Computed values

SnO (stannous oxide) in P2_13 by HSE06 => volume 18.2 Å³ per atom [measured: SnO (P4/nmm): volume 18.13 Å³/atom (296 K, diffraction)]
Sr2LuBiO6 in Fm-3m by SevenNet-l3i5+D3(BJ) (machine-learned potential) => volume 15.0 Å³ per atom
In (indium metal) in I4/mmm, +0.8% uniaxial strain along [110] by vdW-DF2 => volume 34.4 Å³ per atom [measured: unstrained In (I4/mmm): volume 26.02 Å³/atom (diffraction)]
Nb2IrPd in P4/mmm by N12 => volume 15.8 Å³ per atom
EuAgSeF in P4/nmm, +3% uniaxial strain along [110] by SOGGA => volume 18.6 Å³ per atom [measured: unstrained EuAgSeF (P4/nmm): volume 19.89 Å³/atom (293 K, diffraction)]
rock salt indium(III) arsenide in Fm-3m, +1% biaxial strain in the (001) plane by r²SCAN+SOC => volume 23.3 Å³ per atom [measured: unstrained InAs (F-43m): volume 27.79 Å³/atom (diffraction)]
CaNiSi3 in I4mm by r²SCAN+SOC => volume 15.9 Å³ per atom
ordered AlP0.8Sb0.2 in I-4, -3% biaxial strain in the (001) plane by GFN1-xTB (tight binding) => volume 21.2 Å³ per atom
WSi in P2_13 by r²SCAN => volume 14.4 Å³ per atom
SnZn4Se5 in Imm2, +1% biaxial strain in the (001) plane by PBEsol => volume 24.7 Å³ per atom
Hf3TiO8 in C2/m by r²SCAN => volume 12.0 Å³ per atom
NbAu2 in P6/mmm, at 8 GPa by r²SCAN => volume 16.6 Å³ per atom [measured: NbAu2 (P6/mmm) at ambient pressure: volume 16.89 Å³/atom (diffraction)]
Li5NbO5 in C2/m by PBEsol => volume 9.6 Å³ per atom
LaRhGe3 in I4mm by PBEsol => volume 19.4 Å³ per atom
NaCl-type indium(II) telluride by MS2 => volume 29.1 Å³ per atom [measured: volume 29.22 Å³/atom (diffraction)]
NbNiSi2 in P4/nmm by PBEsol => volume 13.5 Å³ per atom
MgBiS2I in C2/m by LDA => volume 24.7 Å³ per atom
AuAs in I4/mmm by PET-MAD-S 1.6 (machine-learned potential) => volume 20.1 Å³ per atom
GeSi5C6 in P31m by GFN1-xTB (tight binding) => volume 11.5 Å³ per atom
ScPt2Sn in P4/mmm by LDA => volume 17.1 Å³ per atom [measured: ScPt2Sn (Fm-3m): volume 17.28 Å³/atom (diffraction)]
Si3P4 in Fd-3m by r²SCAN => volume 17.1 Å³ per atom
LiAgGa2Se4 in I-4 by HSE06 => volume 24.3 Å³ per atom
Hf2VPt in P4/mmm by MACE-MPA-0 (machine-learned potential) => volume 18.1 Å³ per atom
CaMgSe2 in P4/mmm, -1% biaxial strain in the (100) plane by optB88-vdW => volume 23.6 Å³ per atom